Simulation summary

GGA-PBE gives KF [Fm-3m] (+3.6% biaxial strain in the (111) plane) a volume of 20.7 Å³ per atom. In the lab, unstrained KF (Fm-3m) shows a volume of 19.11 Å³/atom (diffraction).
DFT-LDA gives face-centered cubic Mo a volume of 15.2 Å³ per atom. Experiment gives Mo (Im-3m) a volume of 15.57 Å³/atom (diffraction).
GGA-PBE predicts that K6ZnS4 [P63mc] (-1.5% uniaxial strain along [11-20]) has a volume of 29.5 Å³ per atom.
GGA-PBE gives MnIn2O4 [Fd-3m] (-0.75% biaxial strain in the (001) plane) a volume of 13.5 Å³ per atom.
PET-OMAD-S (machine-learned potential) gives ordered Hf0.75Zr0.25O2 [Amm2] (-0.8% uniaxial strain along [010]) a volume of 10.9 Å³ per atom.
Stillinger-Weber (force field) gives ordered Cd0.5Hg0.5Te [P3m1] (-1.2% uniaxial strain along [1-100]) a volume of 33.7 Å³ per atom.
PET-OMAD-S (machine-learned potential) predicts that HfGeSi2O8 [Pmmm] (+1.2% uniaxial strain along [100]) has a volume of 9.5 Å³ per atom.
GGA-PBE predicts that ferroelectric LiNbO3 [R3c] (-1.5% biaxial strain in the (0001) plane) has a volume of 10.6 Å³ per atom. Measurements on unstrained LiNbO3 (R3c) find a volume of 10.62 Å³/atom (293 K, diffraction).